Calculated properties

[r²SCAN] Rb2TeCl4Br2 (I4/mmm): volume = 32 A^3/atom
[PET-OMat-S (machine-learned potential)] LaCuPb (P63mc): volume = 26 A^3/atom
[vdW-DF3-opt2] HfTaSe4 (P-3m1): volume = 23 A^3/atom
[r²SCAN] CrSn2 (P6222), +1.5% biaxial strain in the (0001) plane (remark: doubtful): volume = 23 A^3/atom [experiment: unstrained CrSn2 (Fddd): volume = 19.60 Å³/atom (diffraction)]
[GGA-PBEsol] ordered Cd0.25Zn0.75O (R-3m), +2% isotropic strain within the (0001) plane: volume = 11 A^3/atom
[SevenNet-0 (machine-learned potential)] CrAu5 (C2/m) (remark: doubtful: it relaxed to a cell whose proportions differ from the given one's by over 8%): volume = 18 A^3/atom
[rev-vdW-DF2] Sn2Te3 (R-3m), +2.4% isotropic strain within the (0001) plane: volume = 32 A^3/atom
[r²SCAN] thallium gallium telluride (Ama2): volume = 41 A^3/atom [experiment: TlGaTe2 (I4/mcm): volume = 30.48 Å³/atom (diffraction)]
[HSE] Sc6TeO12 (R-3): volume = 11 A^3/atom
[GGA-PBEsol] La2Au6Al (P-3m1): volume = 21 A^3/atom
[PET-MAD-S 1.6 (machine-learned potential)] Hf6ZnBi2 (P-62m): volume = 22 A^3/atom
[r²SCAN] Pt4Ni3PdAu4Al4 (I4mm): volume = 14 A^3/atom